compound & symmetry & system & lab value & theory & volume [A^3/atom] \\
\hline
ScAlO3 & C2/m & +0.75% biaxial strain in the (001) plane & unstrained ScAlO3 (Pnma): volume 9.30 Å³/atom (293 K, diffraction) & LDA & 10 \\
Co2AgAl2 & R-3m & - & - & PBEsol & 13 \\